{"formula": "MoW3S8", "sg": "Imm2", "xc": "PBE+D3(BJ)", "calculated maximum bandgap in the neighbourhood of the Fermi energy [eV]": 0.837, "calculated HOMO-LUMO energy gap ΔE_HL [eV]": 0.837, "observed": "Mo0.25W0.75S2 (alloy, P63/mmc): band gap = 2.27 eV (1 layer, 300 K, scanning tunnelling spectroscopy)"}